DFT results

PBE gives Sn2GeO3 (P-6m2) (remark: doubtful: it includes the strain energy of another functional's geometry) an energy of formation of -0.68 eV per atom. PET-OMat-S (machine-learned potential) predicts that GaAlAsSb (P3m1) has a volume of 26.7 Å³ per atom. PBEsol predicts that YScInN3 (C2/m) (C2/m atomic arrangement with 71% mixed pairs) has an energy relative to the C2/m order with 57% unlike pairs of 12.53 meV/atom. MACE-MPA-0 (machine-learned potential) predicts that Mg2HfZrO6 (P4/mmm) has a shear modulus (Hill average) of 56.41 GPa, a Young's modulus (Hill average) of 153.0 GPa, an elastic constant C11 of 251.0 GPa, an elastic constant C12 of 188.8 GPa, an elastic constant C13 of 93.40 GPa and an elastic constant C33 of 346.5 GPa. PBE gives 4H-zinc monosulfide (P63mc) (-4.5% isotropic strain within the (0001) plane) a strain normal to the (0001) plane of 2.766 %. rigid-ion Morse (force field) predicts that Zr2SnSiO8 (I-4m2) (-1% isotropic strain within the (001) plane) has a volume of 12.0 Å³ per atom. In the lab, unstrained AlAs (cubic, F-43m) shows a smallest direct gap of 2.95 eV. PBE predicts that WZ aluminium arsenide ((10-10)-plane biaxial strain: -3%, cell clamped out of plane) has a calculated smallest direct gap of 1.611 eV. rev-vdW-DF2 predicts that α-tin(II) oxide (P4/nmm) (-1.2% isotropic strain within the (001) plane) has an energy relative to the unstrained cell of 3.004 meV/atom and a mean in-plane stress, positive in tension of -2.056 GPa. LDA gives 4H-Ge (P63/mmc) (+0.75% biaxial strain in the (0001) plane) a lowest optical phonon at the zone centre (negative if imaginary) of 49.94 cm⁻¹. B3LYP gives GaScO3 (R-3) (+1.5% uniaxial strain along [11-20]) a calculated band gap of 6.40 eV. PBE0@PBE predicts that Na2BiSbO6 (R3) (+1% biaxial strain in the (0001) plane) has a calculated smallest direct gap of 3.857 eV. rev-vdW-DF2 gives ZrTiS3Se (P3m1) a volume of 21.4 Å³ per atom. r2SCAN gives α-silver orthovanadate a lowest optical phonon at the zone centre (negative if imaginary) of 38.67 cm⁻¹, a mean electronic relative permittivity of 5.708 and a long-wavelength refractive index (mean over directions) of 2.389. When MgO (Fm-3m) is measured, the band gap is 7.8 eV (direct). PBE gives B4 magnesium monoxide a calculated smallest direct gap of 3.496 eV. PBE0@PBE gives thortveitite-type indium pyrosilicate a calculated smallest direct gap of 5.210 eV. PBE+D3(BJ) predicts that HfZr3S2Se6 (Pm) has an energy of formation of -1.42 eV per atom. LAK predicts that HfPtSi (F-43m) has a hole mass (harmonic mean over directions) of 0.380 m_e, a shear modulus (Hill average) of 73.61 GPa, a Young's modulus (Hill average) of 192.7 GPa, an elastic constant C11 of 242.2 GPa and an elastic constant C12 of 131.4 GPa. Experiment gives unstrained Si (4-layer polytype, P63/mmc) a highest zone-centre phonon of 516 cm⁻¹ (powder, Raman at room temperature). PBEsol predicts that hexagonal diamond Si (P63/mmc) (+2.4% uniaxial strain along [0001]) (remark: without LO-TO splitting) has a top optical phonon of 500 cm⁻¹. MACE-MPA-0 (machine-learned potential) predicts that WCrO6 (P4/mmm) has an elastic constant C44 of 48.20 GPa. PET-MAD-S 1.6 (machine-learned potential) gives LiAgTaNbO6 (R3) (uniaxial strain ∥ [1-100]: +2%) a volume of 11.6 Å³ per atom. As measured, unstrained SiC (3C, F-43m) has a smallest direct gap of 6.0 eV (298 K). GFN1-xTB (tight binding) predicts that 4H-SiC (P63mc) (-0.8% biaxial strain in the (0001) plane) has a calculated smallest direct gap of 3.099 eV. rigid-ion Morse (force field) predicts that tetragonal zirconium(IV) oxide (uniaxial strain ∥ [100]: -0.8%) (remark: doubtful) has an energy relative to the unstrained cell of 0.769 meV/atom and a uniaxial stress, positive in tension of -2.864 GPa. PBEsol gives AgBiCr2O8 (I-4) (applied [100]–[001] shear of +5.4%) a mean distance to the nearest neighbour of 1.777 Å, a shortest distance from Ag to its first shell of neighbours of 2.343 Å and a longest distance from Ag to its first shell of neighbours of 2.584 Å. Experiment gives unstrained NiSi (Pnma) a volume of 12.15 Å³/atom (diffraction). PET-OMAD-S (machine-learned potential) gives B31 nickel monosilicide (-0.5% isotropic strain within the (100) plane) a volume of 11.8 Å³ per atom.